Calculated properties

crystal	space group	system	method	average volume per atom [Å^3/atom]	measured
Cd2 Sc1 Zn1	No. 225	-	PBEsol	18.7	-
Br1 Ca4 Cl1 H6	No. 12	+3% uniaxial strain parallel to [010]	PBEsol	14.2	-
Co5Ni	Cmmm	-	PBEsol	10.4	-
O1 P8 Se11	No. 1	-	rev-vdW-DF2	23.6	-
La1 P1 Pt2	No. 65	-	MS0	19.1	-
Mn2 Ni3 Pd2	No. 12	-	PBEsol	12.5	-
C6H3I3	No. 19	-	PET-MAD-S 1.6+D3(BJ) (machine-learned potential)	18.5	volume 18.62 Å³/atom (161 K, diffraction)
C2 Sn1 Ta4 Te1	No. 187	-	PBEsol	15.6	-
Ba4Zn2Al	R-3m	-	MACE-MPA-0 (machine-learned potential)	39.4	-
Cu1 Pd1 Sc2	No. 225	-	PBEsol	17.0	-
C2H6Br5SeTa	No. 36	under 4 GPa pressure	SCAN+rVV10	16.3	-
C4 Hf1 Ti2	No. 71	-	PBEsol	9.3	-